DFT results

HSE gives MgCdPd<sub>3</sub>Si [No. 160] a calculated band gap of 0.00 eV.
evGW0@r2SCAN gives Au<sub>2</sub>Cu<sub>2</sub>TiS<sub>4</sub> [No. 121] (in the unit cell of Ag<sub>2</sub>Cu<sub>2</sub>TiS<sub>4</sub>) a calculated band gap of 1.30 eV.
Measurements on ZnO0.5S0.5 (alloy) find a band gap of 2.6 eV (film). DSH predicts that Zn2OS [I-42d] has a calculated band gap of 3.13 eV.
LDA gives Ca<sub>3</sub>Al [No. 123] (in the unit cell of Ca<sub>3</sub>Mg) a calculated band gap of 0.00 eV.
HSE gives W<sub>2</sub>MoGeC<sub>4</sub> [No. 156] (biaxial ε<sub>∥</sub> = +1%, (11-20) plane) a calculated band gap of 0.00 eV.
HSE12 predicts that V8Au [I4/mmm] has a calculated band gap of 0.00 eV.
LDA predicts that Sc<sub>2</sub>Si<sub>3</sub> [No. 44] has a calculated band gap of 0.00 eV.
Experiment gives WO3 (P21/c) a band gap of 2.7 eV. HSE gives α-WO<sub>3</sub> [No. 129] a calculated band gap of 1.76 eV.
As measured, unstrained WP (Pnma) has a band gap of 0 eV (a metal, no gap). GGA-PBEsol gives MnP-type WP [Pnma] (+4.5% biaxial strain in the (001) plane, other dimensions held) a calculated band gap of 0.00 eV.
revM11 gives Hg4SSe3 [Cm] a calculated band gap of 3.86 eV.
PBEsol+SOC gives BaSr3SSe3 [Pmmm] a calculated band gap of 1.92 eV.
HSE gives Mg<sub>3</sub>AuCu<sub>2</sub> [No. 164] a calculated band gap of 0.00 eV.